Compound  Space group  Theory  Remark  Enthalpy of formation [eV atom⁻¹]  lab value
CdHgSTe  P4/mmm  DFT-PBEsol  -  -0.2  -
Ag1 K2 S4 V1  Fddd  TPSS  doubtful: it includes the strain energy of another functional's geometry  -0.9  -
InBN2  P3m1  MACE-MPA-0 (machine-learned potential)  -  0.1  -
B1 NaI  -  DFT-PBEsol  doubtful: the reference from which the result counts may be unsound  -1.4  formation enthalpy -287.9 kJ/mol (298 K, thermochemical table)
C2 Cd2 Co3 Ni3  P4mm  DFT-PBE  -  0.0  -
C1 Ge1 Sn2  Pmm2  PET-OMAD-S (machine-learned potential)  -  0.6  -
Br2 Na1 O8 Rb1  R3m  MACE-MPA-0+D3(BJ) (machine-learned potential)  -  -0.5  -
Au4 Ge1 Mg1  P6̄m2  PW91  -  -0.2  -
YAlO₃ perovskite  -  DFT-PBEsol  -  -3.5  formation enthalpy -1813.4 kJ/mol (perovskite, 298 K)
spinel CuIn₅S₈  -  PET-MAD-S 1.6 (machine-learned potential)  -  -0.8  -
Ge2 Pb2 S1 Se2 Te1  P4/mmm  PET-MAD-S 1.6 (machine-learned potential)  -  -0.3  -
Al1 B7 P8  Pmm2  r²SCAN+D4  doubtful: it includes the strain energy of another functional's geometry  0.1  -